Simulation summary

## Zr2Br5Cl (space group Amm2, orthorhombic)
LDA results
calculated maximum bandgap in the neighbourhood of the Fermi energy: 1.244 eV
calculated E_LUMO − E_HOMO: 0.044 eV

## TaTi3C2N2 (space group R-3m, rhombohedral)
SCAN+rVV10 results
remark: doubtful: it includes the strain energy of another functional's geometry
formation energy: -1.47 eV per atom

## MnMg3O4 (space group I4/mmm, tetragonal), (100)-oriented surface, film thickness 6.4 Å
BEEF-vdW results
remark: not the ground state
maximum local spin moment: 4.446 μ_B

## Ti6GaSn2 (space group P31m), neutral Ga-on-Sn antisite, 27-atom cell, from the pure elements
r2SCAN results
formation energy E_f: 0.09 eV

## Al5Ga2BAs8 (space group Fmm2, orthorhombic), neutral arsenic vacancy (VAs) (site 2 of 4), 32-atom supercell
BEEF-vdW results
maximum local spin moment: 0.072 μ_B

## Hg4SiSe6 (space group Cc, monoclinic), germanium incorporated on the silicon sublattice (GeSi), 1 out of 4
PBEsol results
lattice constant a: 12.84 angstrom
b: 7.447 angstrom
c-axis lattice parameter: 12.78 angstrom
⟨dNN⟩ (dopant site, 4-fold coordination): 2.350 angstrom
relative change in volume per atom: 0.311 %

## Ga5InTe3Se3, neutral selenium antisite on the tellurium site (SeTe) (site 1 of 3) in a sheet, 36-atom supercell
HSE06 results
calculated maximum bandgap in the neighbourhood of the Fermi energy: 2.441 eV
calculated E_LUMO − E_HOMO: 2.441 eV

## RbCl2F (space group Cm, monoclinic), bromine incorporated on the fluorine sublattice (BrF), 1 out of 9
PBEsol results
lattice constant a: 8.615 angstrom
b: 4.655 angstrom
c-axis lattice parameter: 6.549 angstrom
avg. dopant–NN distance: 2.400 angstrom

## Hg2SnSiP4 (space group I-4), Te substituting for P, 1 in 16
r²SCAN+SOC results
remark: doubtful: it includes the strain energy of another functional's geometry
ΔE_sub: 1.02 eV

## CoMn3 (space group P4/mmm, tetragonal)
SevenNet-l3i5 (machine-learned potential) results
remark: doubtful: it relaxed to a cell whose proportions differ from the given one's by over 8%
volume per atom: 10.9 Å³ per atom

## Sn5BaTe6 (space group C2/m, monoclinic), neutral tellurium vacancy (VTe) (site 1 of 2), 36-atom supercell, referenced to the pure elements
PET-MAD-S 1.6 (machine-learned potential) results
formation energy E_f: 2.00 eV

## PdSc3O, slab cut parallel to the (100) plane, ~9 Å thick, indexed on the ordered crystal's axes, outermost Sc replaced by Bi
PBEsol results
mean distance to the closest neighbouring atom: 2.301 angstrom
thickness excluding van der Waals radii: 8.765 angstrom
first-neighbor distance from a substitutional site to the film's host atoms: 2.758 angstrom

## IrBaO3 (space group C2/c, monoclinic), calcium incorporated on the barium sublattice (CaBa) (10-fold site), 1 out of 6
PBEsol results
DOS within ~0.4 eV of EF: 0.593 states/eV per atom

## AuCu2Zn (space group Pmmm)
r²SCAN+SOC results
remark: doubtful: it includes the strain energy of another functional's geometry
formation energy: -0.10 eV per atom

## double perovskite Mn2CrSbO6
PBEsol results
remark: not the ground state
maximum local spin moment: 4.210 μ_B
experiment: ordered moment = 4.8 μB (for Mn, 2 K, neutron powder diffraction)

## Co5NiPt4 (space group Cmmm, orthorhombic)
HSE06 results
formation energy: -0.45 eV per atom

## thortveitite (Sc2Si2O7) (space group C2/m), Pd substituting for Sc, 25% Pd
r2SCAN results
net magnetic moment of the simulation cell (spin only): 1 μ_B
maximum local spin moment: 0.655 μ_B

## Mn2PbCl6 (space group P-31m, trigonal)
HSE06 results
magnetic moment: 1.11 Bohr magnetons per atom

## GaInNb6 (space group Pm-3, cubic)
WC results
DOS within ~0.4 eV of EF: 1.292 states/eV per atom
mixing enthalpy with respect to Pm-3n Nb3In and Pm-3n Nb3Ga: 8.618 meV atom⁻¹

## AgAu8Pd2, slab cut parallel to the (110) plane, ~8 Å thick, indexed on the ordered crystal's axes, outermost Au replaced by Ni
HSE06 results
DOS within ~0.2 eV of EF: 0.237 states/eV per atom
degree of spin polarisation around EF: -0.28 %
maximum local spin moment: 1.011 μ_B

## Pb2SrTe3 (space group Immm, orthorhombic)
r2SCAN results
volume per atom: 36.0 Å³ per atom

## NiPtY (space group P-62m, hexagonal), (10-10)-oriented surface, film thickness 5.9 Å
r2SCAN results
DOS within ~0.2 eV of EF: 0.870 states/eV per atom

## Bi3Zn2Ba4Sb (space group Cm, monoclinic)
PET-OMat-S (machine-learned potential) results
volume per atom: 39.0 Å³ per atom

## ZnSnSSe (space group R3m, rhombohedral), atomically thin sheet, 3-layer slab
rSCAN results
electron effective mass m*: 0.50 mₑ

## Sn3S4Se2 (space group R3), sheet, 3 layers
r²SCAN+D3(BJ) results
harmonic average of the effective mass of holes over crystal directions: 0.530 mₑ

## Al6RhRuNb4 (space group P-3m1, trigonal)
HSE06 results
volume per atom: 15.3 Å³ per atom

## ZnPt2Ir (space group Cmmm, orthorhombic), neutral platinum vacancy (VPt), 32-atom supercell
r2SCAN results
average displacement of first-nearest-neighbor atoms away from the defect site: -0.059 angstrom
maximum displacement of a host atom from its unrelaxed position: 0.091 angstrom

## HfZn2O4 (space group Pbam, orthorhombic), (010)-oriented surface, film thickness 4.8 Å
LDA results
remark: doubtful: it includes the strain energy of another functional's geometry
surface formation energy: 0.60 J m-2

## PtCu3La2Ge4 (space group P-4m2, tetragonal)
PBEsol results
DOS within ~0.4 eV of EF: 0.425 states/eV per atom

## SnCdAg2S3Se (space group Cm, monoclinic)
HSE06 results
formation energy: -0.44 eV per atom

## Mg4MnNi7 (space group P2/m), far pair
r2SCAN results
DOS within ~0.4 eV of EF: 0.775 states/eV per atom
maximum local spin moment: 3.541 μ_B
pair interaction energy (negative = attractive): -0.044 eV

## Ti2NiAl (space group P4/mmm), neutral Ni vacancy, 32-atom cell, from the pure elements
PBEsol results
formation energy E_f: 1.89 eV